Computed values

We ran DFT-r2SCAN on HfTiO4 in P2_1/m and found that its atomic volume is 10.7 Å³ per atom.

When AlPd3 in Pm-3m is calculated with r2SCAN+D3(BJ), the atomic volume is 14.3 Å³ per atom.

We ran SevenNet-0 (machine-learned potential) on CuHfN2 in P3m1 and found that its atomic volume is 12.0 Å³ per atom.

We ran BEEF-vdW on ScZnInO4 in Imma and found that its atomic volume is 12.9 Å³ per atom.

When In4Sb3P in Cm is calculated with SevenNet-l3i5 (machine-learned potential), the atomic volume is 33.9 Å³ per atom.

When VRh (P4/mmm) is measured, the volume is 13.58 Å³/atom (diffraction). We ran rSCAN on VRh in Pm-3m and found that its atomic volume is 13.9 Å³ per atom.

When ZnRuAs in P-62m is calculated with DFT-r2SCAN, the atomic volume is 14.9 Å³ per atom.

We ran DFT-PBEsol on FrInS2 in C2/c and found that its atomic volume is 34.8 Å³ per atom.